We ran SevenNet-0 (machine-learned potential) on Sn2ZrF8 in #12 (remark: doubtful: it includes the strain energy of another functional's geometry) and found that its ΔEf is -2.89 eV atom⁻¹.

When the (0 0 1) surface of BaCu2Se2 in #62 (t_film = 21.3 Å) is calculated with HSE12s, the calculated Eg^dir is 1.715 eV. In the lab, bulk BaCu2Se2 (Pnma) shows a band gap of 1.63 eV (diffuse reflectance).

We ran PBEsol on Ti2WNi in #123 and found that its C13 is 127.5 GPa, its C33 is 279.7 GPa, its C44 is 64.18 GPa, its Voigt-Reuss-Hill Poisson ratio ν_VRH is 0.348, its polycrystalline longitudinal sound velocity is 5.238 km/s and its polycrystalline transverse sound velocity is 2.529 km/s.

We ran PBEsol on a (10-10) film of Ca2MgIn6 (about 11 Å thick (on the ordered crystal's own axes), with Al for the outermost In) and found that its mean nearest-neighbour distance is 2.962 Å, its geometric thickness (center to center of the outermost atoms) is 9.013 Å and its dNN between a substituted site and the rest of the film is 2.770 Å.

When an Ag dopant on a Mg site in Ca4MgAu in #216 (sublattice concentration 1/4) is calculated with MACE-MPA-0 (machine-learned potential), the substitution energy is -0.32 eV.

We ran PBEsol on the (1 0 0) surface of Cs2MgI4 in #139 (t_film = 11.6 Å) and found that its specific surface energy is 0.12 J/m².

We ran PBEsol on a neutral Au vacancy in Sc4AuSeS2 in P2/m (32-atom cell, from the pure elements) and found that its E_form is 1.37 eV.

When Mn4FeNi5 in P4/mmm is calculated with HSE06, the calculated band gap is 0.00 eV.

We ran mBEEF on the (1 1 0) surface of RhNiCu4 in #123 (t_film = 3.6 Å) (remark: doubtful) and found that its WF is 4.78 eV.

When a neutral Nb vacancy (site 3 of 3) in Nb5WC2N4 in #44 (24-atom supercell, elemental reference states) is calculated with r2SCAN, the E_form is 5.24 eV.

We ran EAM (force field) on Co3PdNi in #160 and found that its C44 is 51.62 GPa and its Voigt-Reuss-Hill Poisson ratio ν_VRH is 0.346.

We ran optB88-vdW on the (11-20) surface of CaZnSbH in #166 (t_film = 10.8 Å) (remark: doubtful: it includes the strain energy of another functional's geometry) and found that its specific surface energy is 0.66 J/m².

When the (1 1 0) surface of Rb2CdZn2O4 in #12 (t_film = 9.8 Å) is calculated with HSE06 (remark: doubtful: the reference from which the result counts may be unsound), the specific surface energy is 0.42 J/m².

When the (1 1 0) surface of Ir2ZnAl in #225 (t_film = 6.3 Å) is calculated with r2SCAN+SOC, the WF is 4.94 eV.

When Ti2Pd2InGa in P-6m2 is calculated with PBEsol, the density of states within about 0.4 eV of the Fermi energy is 0.723 states/eV per atom.

When the (0 1 0) surface of Ag5Cu in #8 (t_film = 5.6 Å) is calculated with HSE06 (remark: doubtful), the density of states within about 0.2 eV of the Fermi energy is 0.295 states/eV per atom.